Calculated properties

compound & space group & system & theory & remark & result & measured \\
\hline
intermetallic HfPd6Sn & P4/mmm, No. 123 & - & r2SCAN meta-GGA & - & crystallographic density Dx 12.22 g/cm³; decomposition energy ΔEd (compound minus competing phases) -1 meV/atom; cohesive energy of the solid 4.98 eV per atom; DOS at the Fermi level 0.19 per eV per atom & - \\
copper titanium selenide (Cu4TiSe4) & I-42m, No. 121 & - & HSE06 hybrid DFT & - & calculated minimum direct energy gap 2.47 eV; calculated Eg (with SOC) 2.04 eV & Cu4TiSe4 (cubic, sulvanite-related 2x2x2 superstructure, F-43c): smallest direct gap = 1.31 eV (powder, diffuse reflectance), band gap = 1.15 eV (film, spectroscopic ellipsometry) \\
niobium molybdenum silicide (Nb5Mo5Si6) & Cm, No. 8 & (11-1) surface & r2SCAN meta-GGA & - & surface formation energy 2.3 J m-2 & - \\
intermetallic Ir2NbAl & P4/mmm, No. 123 & - & r2SCAN meta-GGA & - & ΔEf -0.9 eV per atom & - \\
Sc3Cu & Pnma & - & r2SCAN meta-GGA & - & volume 21 A^3/atom & - \\
Ag16MgCd7Si8S32 & Cm, No. 8 & - & r²SCANh & - & calculated band gap 2.2 eV & - \\
cobalt platinum selenide (CoPt15Se16) & Fmmm, No. 69 & - & r2SCAN meta-GGA & the magnetic order is undecided & site magnetic moment (max.) 1.15 Bohr magnetons; saturation magnetisation μ_0M_s 0.02 T; ferromagnetic stabilization energy relative to the lowest competing magnetic order -1 meV per magnetic atom & - \\
BiCd2O2(AsO4) & Cmc21, No. 36 & - & DFT (PBEsol) & - & calculated band gap 1.9 eV & - \\
strontium palladium tin fluoride (Sr7PdSn8F48) & Fm-3m, No. 225 & - & r²SCAN0 & - & calculated band gap 6.1 eV & - \\
copper aluminum selenide (CuAl5Se8) & F-43m, No. 216 & - & r2SCAN meta-GGA & - & splitting between the lowest and next conduction bands at the conduction band minimum 0.22 eV; closest approach in energy of the top valence band to the next lower band around the VBM 0.00 eV; mh* along the lightest direction 1.13 mₑ; highest hole effective mass in any crystal direction 1.13 mₑ; abs(Ev↑ − Ev↓) 0.00 eV; vertical energy spacing from the valence band edge to the next band below 0.31 eV & - \\
yttrium bismuth oxide (YBiO4) & P2/c, No. 13 & - & the study of doping limits (r²SCAN, against HSE06's band edges) & - & depth of the n-type pinning level below the bottom of the conduction band -0.26 eV; EF − EV at the p-type doping limit 1.22 eV & - \\
strontium aluminum oxide (Sr2Al6O11) & Pnnm, No. 58 & V_O⁰ & r2SCAN meta-GGA & - & ΔM_tot per vacancy 0.00 Bohr magnetons & - \\
barium scandium oxide (Ba5Sc6O14) & Cmc21, No. 36 & Sn_Sc & r²SCAN, against HSE06's band edges & - & depth of the donor charge transition level from the CBM 2.11 eV; acceptor charge transition level referenced to the VBM 2.96 eV; ionisation energy of the defect's deepest level with respect to the closer band edge 2.11 eV & - \\
NdSiS3 & P21/c, No. 14 & - & HSE06 hybrid DFT & - & crystallographic density Dx 3.96 g/cm³; decomposition energy ΔEd (compound minus competing phases) 27 meV/atom & - \\
mercury tin sulfide (HgSnS3) & P21/m, No. 11 & - & r2SCAN meta-GGA & - & crystallographic density Dx 5.67 g/cm³; decomposition energy ΔEd (compound minus competing phases) 40 meV/atom; cohesive energy of the solid 2.84 eV per atom & - \\
barium lanthanum gallium oxide (BaLaGa3O7) & Cmm2, No. 35 & - & HSE06 hybrid DFT & - & net spin moment 0.0 μB/atom & - \\
Hf3Si & P42/n & (310) surface & r²SCAN+rVV10 & - & work function Φ 3.6 eV & - \\
intermetallic Zr2AuBe2 & P4/mbm, No. 127 & - & r2SCAN meta-GGA & - & crystallographic density Dx 8.43 g/cm³; decomposition energy ΔEd (compound minus competing phases) -61 meV/atom; cohesive energy of the solid 4.93 eV per atom; DOS at the Fermi level 0.50 per eV per atom & - \\
intermetallic Sc2AgAl & P4/mmm, No. 123 & - & r²SCAN+rVV10 & - & crystallographic density Dx 4.78 g/cm³; decomposition energy ΔEd (compound minus competing phases) 0 meV/atom; cohesive energy of the solid 4.21 eV per atom; DOS at the Fermi level 0.57 per eV per atom & - \\
Mn5SiB2 & I4/mcm, No. 140 & - & DFT (PBEsol) & - & volume 9 A^3/atom & - \\
(211) ordered FeGa0.25Al0.75 surface & I4/mmm, No. 139 & - & r2SCAN meta-GGA & - & surface formation energy 1.9 J m-2 & - \\
sodium nickel oxide (Na2Ni3O5) & P-1, No. 2 & - & r²SCAN+U+rVV10 & - & compression modulus 135 GPa & - \\
intermetallic Sr2Pd6Sn & C2/m, No. 12 & - & r²SCAN+rVV10 & - & net spin moment 0.0 μB/atom & - \\
thorium silicide (Th3Si2) & P4/mbm, No. 127 & (110) surface & r2SCAN meta-GGA & - & work function Φ 3.0 eV & - \\